Simulation summary

According to HSE06, Ca$_{2}$Cl$_{3}$O$_{2}$ (No. 12) (uniaxial strain ε = -2% along [100]) has a volume of 22.9 Å³/atom.

At the PBEsol level, D019 titanium trialuminide shows a volume of 15.5 Å³/atom.

According to PBEsol, AlCu (No. 191) (uniaxial strain ε = +2.4% along [1$\bar{1}$00]) has a volume of 14.9 Å³/atom. Experiment gives unstrained AlCu (C2/m) a volume of 14.03 Å³/atom (diffraction).

According to PBEsol+D3(BJ), zinc gallium oxide spinel has a volume of 10.4 Å³/atom.

At the LDA level, BiS$_{2}$Sb$_{3}$Te$_{4}$ (No. 6) shows a volume of 28.5 Å³/atom.

At the rMS-RPBEl level, Al$_{4}$Rh$_{3}$Ru (No. 123) shows a volume of 13.3 Å³/atom.

According to PBEsol, anatase TiO2 (I41/amd) (+1% biaxial strain in the (100) plane) has a volume of 11.5 Å³/atom. Experimentally, unstrained TiO2 (I41/amd) has a volume of 12.01 Å³/atom (diffraction).

According to HSE06, Cu$_{4}$PtTi (No. 216) has a volume of 12.8 Å³/atom.